Formula, Space group, Case, Theory, Remark, Result, measured
LiAlSiGeO6, #3, "+1% biaxial strain parallel to (010), zero out-of-plane strain", GW (G₀W₀@HSE06), -, computed E_g (direct) 8.111 eV, -
LiH2OCl, #51, -, DFT (PBEsol), -, cell length a 5.799 Å; unit-cell edge length b 3.816 Å; unit-cell edge length c 4.911 Å; theoretical density 1.846 g/cm3; average nearest-neighbor distance 1.418 Å, LiH2OCl (phase not stated): density 1.78 g/cm³ (298 K)
C10H10Cl2HgN6O2, #2, under 1 GPa, optPBE-vdW, -, average volume per atom 11 Å³ per atom, "C10H10Cl2HgN6O2 (P-1) at ambient pressure: volume 11.54 Å³/atom (298 K, diffraction)"
Ti-Co compound TiCo, #62, -, hybrid DFT (HSE06), -, average volume per atom 13 Å³ per atom, -
C2N2O3, Pnma, -, MS-PBEl, doubtful: it includes the strain energy of another functional's geometry, enthalpy of formation 0.6 eV atom⁻¹, -
C7H7IN2O, #2, -, rVV10, without LO-TO splitting, top zone-centre optical mode 3175 cm⁻¹, -
Cs2BaSrTe2F2, #99, under 6 GPa, mTASK, -, computed E_g (direct) 2.714 eV, -
Pb2SnS3, Amm2, -1.5% uniaxial strain along [001], rev-vdW-DF2, -, energy relative to the unstrained structure 1.101 meV atom⁻¹; tension-positive uniaxial stress -0.877 GPa, -
Nb-W-Al compound NbW6Al, #166, -, DFT (r2SCAN), -, "near-Fermi-level density of states (DOS, window half-width ≈ 0.2 eV) 0.576 states/eV per atom; shear modulus (VRH average) 110.7 GPa; VRH Young's modulus 291.9 GPa; elastic stiffness coefficient c11 433.8 GPa; elastic stiffness coefficient c12 205.8 GPa; elastic stiffness coefficient c13 172.0 GPa", -
Sc2ZnSb4, P-4m2, +1.6% biaxial strain in the (001) plane, PET-MAD-S 1.6 (machine-learned potential), -, energy relative to the unstrained structure 3.905 meV atom⁻¹; mean in-plane stress (negative in compression) 1.619 GPa, -
Mg6S5Se, #12, -, vdW-DF2, -, shear modulus (VRH average) 46.47 GPa; VRH Young's modulus 113.0 GPa; Poisson's ratio (Voigt–Reuss–Hill average) 0.216; longitudinal sound velocity v_l (polycrystalline) 6.773 km s⁻¹; polycrystalline transverse sound velocity 4.078 km s⁻¹, -
K2Ge2F4ICl, #6, -, DD-PBE0, -, computed band gap E_g 5.5 eV, -